Computed values

* HfTiO4 (hafnium titanate) (P-4m2, no. 115): HSE06 calculated direct gap Eg,dir 3.937 eV
* Ti2CoNiGe2 (Pmn21), +2.4% biaxial strain in the (001) plane: PBE a 3.856 Å, lattice parameter b 6.405 Å, cell length c 6.968 Å, density 6.921 g cm⁻³, average nearest-neighbor distance ⟨dNN⟩ 2.470 Å, shortest bond length from Co to its first coordination sphere 2.379 Å
* SnReS4 (P-6m2): optB88-vdW electronic DOS in a window of about ±0.2 eV centered on the Fermi energy 0.370 states/eV per atom
* MnP-type chromium(III) phosphide, (001) biaxial strain, ε = -0.75%: LDA V/N 11.4 Å3/atom [lab value: unstrained CrP (Pnma): volume 12.47 Å³/atom (diffraction)]